First-principles data

compound & symmetry & system & functional & remark & result & experiment \\
\hline
YCu$_{8}$ & R$\bar{3}$m, no. 166 & - & r2SCAN meta-GGA & - & density 8.20 g cm⁻³; formation energy with respect to competing phases 30 meV atom⁻¹; E$_{coh}$ 4.02 eV/atom; density of states at the Fermi level 0.43 per eV per atom & - \\
Cs2Mg2RhSb3O12 & P-4 & - & r2SCAN meta-GGA & - & mean atomic volume 16 Å^3/atom & - \\
ScZr$_{4}$ZnSb$_{2}$ & I4/mcm, no. 140 & - & r2SCAN+rVV10 & - & bulk modulus 112 GPa & - \\
Cs$_{3}$BiS$_{3}$ & P2$_{1}$3, no. 198 & - & the study of doping limits (r2SCAN+rVV10, against HSE06's band edges) & - & upper limit of the Fermi level under n-type doping, measured down from the CBM 0.41 eV & - \\
Pt$_{3}$BiSb$_{2}$ & Cmcm, no. 63 & - & GGA-PBEsol & - & mean atomic volume 21 Å^3/atom & - \\
Ga$_{3}$AsTe$_{3}$ & R3m, no. 160 & - & r2SCAN+rVV10 & - & modulus of rigidity (G) 27 GPa; Young's modulus 68 GPa & - \\
Mg$_{16}$ReAs$_{7}$N$_{24}$ & Pm, no. 6 & - & r2SCANh & - & bandgap calculated with spin–orbit coupling (SOC) 1.88 eV; formation energy with respect to competing phases 18 meV atom⁻¹ & - \\
KBiTe$_{2}$ & Fd$\bar{3}$m, no. 227 & - & r2SCAN meta-GGA & - & density 5.66 g cm⁻³; formation energy with respect to competing phases 20 meV atom⁻¹; E$_{coh}$ 2.63 eV/atom & - \\
IrSiP & Pmn2$_{1}$, no. 31 & - & r2SCAN meta-GGA & - & mean atomic volume 15 Å^3/atom & - \\
(010) W$_{2}$Be$_{3}$Si surface & Cmcm, no. 63 & - & r2SCAN meta-GGA & - & γ$_{surf}$ 2.4 J m-2 & - \\
X1-Lu$_{2}$SiO$_{5}$ & - & - & r2SCAN meta-GGA & - & magnetization M 0.0 μB/atom & - \\
Sc$_{4}$Co$_{3}$Cd$_{3}$ & P4/mmm, no. 123 & - & r2SCAN meta-GGA & - & modulus of rigidity (G) 52 GPa; Young's modulus 128 GPa & - \\
Ni$_{4}$Zn$_{2}$GaGe & P4/mmm, no. 123 & - & r2SCAN meta-GGA & - & mean atomic volume 12 Å^3/atom & - \\
Hf$_{2}$C & R$\bar{3}$m, no. 166 & - & r2SCAN+D4 & - & modulus of rigidity (G) 57 GPa; Young's modulus 151 GPa & - \\
Ba$_{2}$HfSe$_{4}$ & Cmce, no. 64 & - & HSE06 hybrid DFT & - & calculated direct gap E$_{g}$^dir 1.79 eV; bandgap calculated with spin–orbit coupling (SOC) 1.58 eV & - \\
MgTe$_{2}$ & P$\bar{3}$m1, no. 164 & - & rev-vdW-DF2 & - & mean atomic volume 29 Å^3/atom & MgTe2 (Pa-3): volume 28.89 Å³/atom (diffraction) \\
Na$_{3}$CuMo$_{2}$O$_{8}$ & C2/m, no. 12 & - & r2SCAN meta-GGA & - & density 4.08 g cm⁻³; E$_{coh}$ 4.94 eV/atom & - \\
CsZnScSe2S & Cmcm & - & r2SCAN meta-GGA & - & bulk modulus 32 GPa & - \\
BaSrInTaO$_{6}$ & R3, no. 146 & ion: H, by: interstitial, directions: 3 & a search for hops corrected in HSE06 (with a learned potential, which alone relaxed some or all structures) & here with no correction for the supercell's size & energy barrier for interstitial hydrogen migration in three dimensions with the HSE06 hybrid functional 0.33 eV & - \\
NaCaZrTaO$_{6}$ & P2$_{1}$, no. 4 & - & r2SCAN meta-GGA & - & magnetization M 0.0 μB/atom & - \\
(311) ZrCuSb surface & F$\bar{4}$3m, no. 216 & - & r2SCAN meta-GGA & perhaps lowered by a distortion & γ$_{surf}$ 0.5 J m-2 & - \\
Sn5As6 & P-3m1 & (01-13) surface & r2SCAN meta-GGA & - & E$_{vac}$ − E$_{F}$ 4.5 eV & - \\
MgTaNbO$_{6}$ & P$\bar{4}$2$_{1}$m, no. 113 & - & r2SCAN meta-GGA & - & heat of formation -3.0 eV/atom & - \\
RhPd$_{4}$Ga$_{2}$Ge & Pbam, no. 55 & - & r2SCAN+rVV10 & - & heat of formation -0.6 eV/atom & - \\
Ba$_{2}$HoInSe$_{5}$ & Cmc2$_{1}$, no. 36 & - & HSE06 hybrid DFT & 4f levels left out & calculated bandgap 2.0 eV & - \\
NbRuAs & Pnma & neutral Nb vacancy & r2SCAN meta-GGA & - & M$_{tot}$(with vacancy) − M$_{tot}$(pristine) 0.00 μ_B & - \\
Na$_{2}$CaMn$_{2}$V$_{2}$SiO$_{12}$ & I4$_{1}$/acd, no. 142 & - & HSE06 hybrid DFT & - & calculated bandgap 2.7 eV & - \\
K2CdTe2 & Ibam & neutral Cd vacancy, Cd-rich & r2SCAN+rVV10 & - & defect formation enthalpy ΔH$_{f}$ 2.4 eV & - \\
Ca$_{4}$Ag$_{4}$Bi$_{4}$Ge$_{4}$(OH)$_{3}$Se$_{14}$Cl & P2$_{1}$/m, no. 11 & - & r2SCAN+rVV10 & - & vacuum level offset ΔE$_{vac}$ between the two sides of an isolated layer 0.00 eV & - \\
YAl$_{3}$O$_{6}$ & C2/c, no. 15 & - & r2SCAN meta-GGA & - & mean atomic volume 11 Å^3/atom & - \\
Tm₂MgCS₂ & P3̄m1 & - & HSE06 hybrid DFT & 4f levels left out & calculated direct gap E$_{g}$^dir 1.45 eV & - \\
Tl9GaTi3O12 & P1 & - & HSEsol & - & calculated bandgap 2.2 eV & - \\